DFT results

Task: estimate the optB88-vdW result for Ni2LuB2C [I4/mmm].
Answer: volume 10.6 Å^3/atom

Task: estimate the r²SCAN+D3(BJ) result for ordered MoS0.5Se1.5 [P2/m] (+1.5% shear strain between [010] and [001]).
Answer: E_strained − E_unstrained 0.239 meV/atom and stress in shear 0.260 GPa

Task: estimate the MACE-MPA-0 (machine-learned potential) result for SiSn [R3m] (-2.25% uniaxial strain along [11-20]).
Answer: E_strained − E_unstrained 2.604 meV/atom and uniaxial stress (+ tensile, − compressive) -1.342 GPa

Q: What does PET-OMat-S (machine-learned potential) give for VTaNb2O8 [Cmm2] (remark: not the ground state)?
A: The lowest optical-branch frequency at the BZ center (negative for an imaginary mode) is 86.65 cm-1.

Task: estimate the r²SCAN+rVV10 result for BN [P63/mmc] (remark: without LO-TO splitting).
Answer: maximum zone-center phonon frequency (no LO-TO splitting) 1376 cm-1
In the lab, it shows a highest zone-centre phonon of 1367 cm⁻¹ (hexagonal, AA' stacking, infrared spectroscopy).

Q: What does PBE+U give for AgCdVF6 [P-31c]?
A: The maximum site-projected spin moment is 1.890 μB.

Q: What does r²SCAN+rVV10 give for Ga2Pb2Te5 [Cm] (remark: doubtful: it includes the strain energy of another functional's geometry)?
A: The heat of formation is -0.27 eV per atom.

Task: estimate the DFT (LDA) result for LaScO3 [P3m1].
Answer: hole conductivity effective mass (directional harmonic mean) 1.900 mₑ

Q: What does HSE06@PBE give for AlB7N8 [Cmm2] (-1% uniaxial strain along [001])?
A: The calculated electronic band gap is 5.33 eV.

Q: What does DFT-PBE give for SnZrO4 [Cmmm]?
A: The hole conductivity effective mass (directional harmonic mean) is 1.865 mₑ.

Task: estimate the DFT-PBEsol result for AlPt [P4/mmm].
Answer: volume 14.4 Å^3/atom

Q: What does DFT-PBEsol give for ordered NaTa0.5Nb0.5O3 [P4/mmm] (-1.5% biaxial strain in the (001) plane)?
A: The unit-cell edge length a is 3.885 angstrom, the lattice parameter c is 7.927 angstrom, the mass density is 5.771 g/cm3, the mean distance to the closest neighbouring atom is 2.110 angstrom, the shortest Na–X distance (X in the first shell) is 2.747 angstrom and the longest Na–neighbour distance in the first coordination sphere is 2.791 angstrom.

Task: estimate the rSCAN result for Ti2Au2Rb2PN3 [Fmm2].
Answer: calculated minimum vertical band gap 0.952 eV

Q: What does SevenNet-l3i5 (machine-learned potential) give for Sn3SrBa2O9 [P-3m1]?
A: The Hill-averaged shear modulus GH is 88.52 GPa, the E_VRH is 219.4 GPa, the second-order elastic constant C11 is 258.4 GPa, the second-order elastic constant C12 is 80.38 GPa, the second-order elastic constant C13 is 82.05 GPa and the second-order elastic constant C33 is 255.4 GPa.

Task: estimate the DFT (LDA) result for ordered Sn0.5Ge0.5S1.5Se0.5 [P1] (+1.5% biaxial strain in the (001) plane).
Answer: E_strained − E_unstrained 0.422 meV/atom and mean biaxial stress (tension positive) 0.155 GPa

Task: estimate the DFT-PBEsol result for TaNb7N8 [Fmm2] (-2% uniaxial strain along [001]).
Answer: volume 10.5 Å^3/atom

Task: estimate the DFT-PBE result for Si2GeO6 [C2] (-0.8% biaxial strain in the (010) plane).
Answer: longest O–neighbour distance in the first coordination sphere 1.755 angstrom and out-of-plane strain ε⊥ for the (010) orientation 0.292 %

Task: estimate the DFT-r2SCAN result for Pb2CuTeO6 [I4/m] (+2% biaxial strain in the (001) plane).
Answer: magnetic moment 0.10 μB/atom

Q: What does WC give for Al2S3 [Cc] (on the lattice of Ga2S3)?
A: The calculated minimum vertical band gap is 2.616 eV.
Measurements on unstrained Al2S3 (P61) find a band gap of 4.1 eV.

Q: What does DFT-PBE give for Zr2SnBaO6 [Pmm2]?
A: The calculated minimum vertical band gap is 3.062 eV.

Q: What does DFT-PBE give for Sn2CO6 [C222]?
A: The heat of formation is -1.04 eV per atom.

Q: What does PBE+D3 give for BaAl4 [I4/mmm] (+1.5% biaxial strain in the (001) plane)?
A: The density of electronic states g(E) within roughly 0.2 eV on either side of the Fermi level is 0.289 states/eV per atom, the E_strained − E_unstrained is 3.254 meV/atom and the mean biaxial stress (tension positive) is 1.323 GPa.

Task: estimate the DFT-r2SCAN result for Mo2N [I41/amd].
Answer: volume 12.0 Å^3/atom
As measured, it has a volume of 11.76 Å³/atom (diffraction).

Q: What does GFN1-xTB (tight binding) give for CuAu-ordered In0.5Ga0.5P [P-4m2]?
A: The second-order elastic constant C44 is 42.22 GPa, the ν (Hill average) is 0.305, the Vickers hardness (empirical model) is 4.881 GPa, the longitudinal wave velocity of the polycrystalline aggregate is 5.207 km/s, the vt (polycrystal) is 2.757 km/s and the Debye temperature derived from elastic moduli is 317.8 K.